Computed values

Crystal, Symmetry, Case, Theory, Remark, Result, expt.
RbAc2CuSeS3, No. 63, element: Cu, PBEsol, -, PBEsol ω_min over optical phonons at Γ and cell-doubling phonons 19 cm⁻¹, -
dimercury difluoride, No. 139, -, rev-vdW-DF2, -, volume per atom 19.0 Å^3/atom, volume = 18.25 Å³/atom (diffraction)
NaSbSe2, No. 166, -, G0W0 with spin-orbit coupling, -, calculated electronic band gap 1.19 eV, "NaSbSe2 (Fm-3m): band gap = 1.3 eV (298 K, approximate)"
LiCuO, I4/mmm, -, r²SCAN, -, shear modulus G 36 GPa; Young's modulus 93 GPa, -
KBaCePaO6, F-43m, -, r2SCAN+rVV10, -, formation energy -3.42 eV/atom, -
Hf3Zr3CoIn2, No. 189, -, r²SCAN, the magnetic order is undecided, largest atomic magnetic moment 0.12 μB; magnetization 0.05 T; magnitude of the spin polarization at the Fermi level 21 %; magnetic energy difference ΔE = E_other − EFM (lowest-energy other order) 1.8 meV per magnetic atom, -
Li2InBi, Fm-3m, -, r2SCAN+rVV10, -, α_sol (flat surface) 20 %; plasmonic figure of merit −ε′/ε″ at 800 nm 0.93; ratio of the second-largest to the largest principal plasma energy 1, -
CsPd2H, No. 227, -, PBEsol, -, magnetic moment 0.00 μB per atom, -
CuAl2Ge2As5, C2, "gap: HSE06, wavelength: 589, thickness: 500", "an independent-particle absorption spectrum (r2SCAN+rVV10, shifted to HSE06's gap)", -, calculated energy of the absorption threshold above the fundamental gap 0.20 eV; optical constant n at 589 nm 4.65; Δn(589 nm) 0.429, -
NaScS2, No. 160, -, "r2SCAN, of the electrons alone, at long wavelengths", -, linear birefringence 0.383; optical refractive index 2.339, -
TaNS, No. 59, -, r2SCAN+rVV10, -, decomposition energy (negative if stable) -1 meV/atom, -
Pr2MgCu6, No. 12, -, "a learned potential, Reuss's bound at 300 K, on a structure that the potential relaxed and DFT didn't", -, Reuss bulk modulus at 300 K from a machine-learning interatomic potential 74.5 GPa, -
CaSnTe2, No. 129, -, "r2SCAN, of the electrons alone, at long wavelengths", -, linear birefringence 1.836; optical refractive index 4.540, -
TlHS, Cmc21, -, vdW-DF-cx, -, formation energy -0.21 eV/atom, -
monoclinic fergusonite lutetium orthoniobate, -, -, HSE06, -, calculated electronic band gap 5.21 eV, -
ZrSiS, P4/nmm, -, r²SCAN, -, formation energy -1.36 eV/atom, -